Within HSE06 hybrid DFT, silver thioarsenate (Ag<sub>3</sub>AsS<sub>4</sub>) in Pmn2<sub>1</sub>, orthorhombic is found to have a calculated E<sub>g</sub>^dir of 1.73 eV. RbHgI3 in P21/c was studied in HSE06 hybrid DFT, where its calculated E<sub>g</sub>^dir equals 3.08 eV. Within HSE06 hybrid DFT, ScInS<sub>3</sub> in Fddd, orthorhombic is found to have a calculated E<sub>g</sub>^dir of 2.16 eV. Within HSE06 hybrid DFT, ScAsTe in Pnma is found to have a calculated E<sub>g</sub>^dir of 0.60 eV and a bandgap calculated with spin–orbit coupling (SOC) of 0.47 eV. Within HSE06 hybrid DFT, calcite-type gallium borate is found to have a calculated E<sub>g</sub>^dir of 6.26 eV and a bandgap calculated with spin–orbit coupling (SOC) of 6.25 eV. Within HSE06 hybrid DFT, Sr<sub>2</sub>Ga<sub>2</sub>O<sub>5</sub> in Pbca, orthorhombic is found to have a calculated E<sub>g</sub>^dir of 4.83 eV, a bandgap calculated with spin–orbit coupling (SOC) of 4.83 eV, a calculated density of 5.05 g cm⁻³ and a decomposition energy (negative if stable) of 8 meV atom⁻¹. Within HSE06 hybrid DFT, ordered Ra<sub>2</sub>Ge<sub>0.5</sub>Si<sub>0.5</sub>S<sub>4</sub> in Pmc2<sub>1</sub>, orthorhombic is found to have a calculated E<sub>g</sub>^dir of 3.68 eV. GST124 (GeSb<sub>2</sub>Te<sub>4</sub>) in R3m, rhombohedral was studied in HSE06+D3, where its calculated E<sub>g</sub>^dir equals 0.22 eV, its bandgap calculated with spin–orbit coupling (SOC) equals 0.00 eV, its calculated density equals 6.62 g cm⁻³ and its decomposition energy (negative if stable) equals 9 meV atom⁻¹. Measurements on GeSb2Te4 (stable, layered, R-3m) find a density of 6.467 g/cm³ (calculated from lattice parameters). Li2Ca4Si4O13 in P-1 was studied in r2SCAN meta-GGA, where its calculated E<sub>g</sub>^dir equals 5.22 eV. BaMg<sub>2</sub>In<sub>6</sub>O<sub>12</sub> in P-6, hexagonal was studied in HSE06 hybrid DFT, where its calculated E<sub>g</sub>^dir equals 3.37 eV, its bandgap calculated with spin–orbit coupling (SOC) equals 3.37 eV, its calculated density equals 6.78 g cm⁻³ and its decomposition energy (negative if stable) equals 102 meV atom⁻¹. ferroelectric perovskite cadmium titanate in Pna2<sub>1</sub>, orthorhombic was studied in HSE06 hybrid DFT, where its calculated E<sub>g</sub>^dir equals 3.99 eV and its bandgap calculated with spin–orbit coupling (SOC) equals 3.99 eV. Measurements on CdTiO3 (Pnma) find a band gap of 2.8 eV (powder, diffuse reflectance). Within HSE06 hybrid DFT, InGaS<sub>3</sub> in Cmc2<sub>1</sub>, orthorhombic is found to have a calculated E<sub>g</sub>^dir of 2.92 eV and a bandgap calculated with spin–orbit coupling (SOC) of 2.76 eV. In experiments on InGaS3 (P61), the band gap is 2.73 eV (imaging spectroscopic ellipsometry). Within r2SCAN meta-GGA, Sr<sub>2</sub>HoNbO<sub>6</sub> in Fm-3m, cubic (remark: 4f levels left out) is found to have a calculated E<sub>g</sub>^dir of 3.55 eV. orthorhombic germanium telluride was studied in HSE06+D3, where its calculated E<sub>g</sub>^dir equals 0.73 eV, its bandgap calculated with spin–orbit coupling (SOC) equals 0.34 eV, its calculated density equals 6.13 g cm⁻³ and its decomposition energy (negative if stable) equals 8 meV atom⁻¹. Experimentally, GeTe (R3m) has a density of 6.14 g/cm³. Experimentally, GeTe (amorphous) has an optical gap of 0.7 eV (298 K, Tauc extrapolation, optical absorption). La<sub>2</sub>Ti<sub>2</sub>SiO<sub>9</sub> in C2/m, monoclinic was studied in HSE06 hybrid DFT, where its calculated E<sub>g</sub>^dir equals 4.27 eV and its bandgap calculated with spin–orbit coupling (SOC) equals 4.25 eV. CaSmAlO<sub>4</sub> in I4mm, tetragonal was studied in HSE06 hybrid DFT (remark: 4f levels left out), where its calculated E<sub>g</sub>^dir equals 5.37 eV and its bandgap calculated with spin–orbit coupling (SOC) equals 4.82 eV.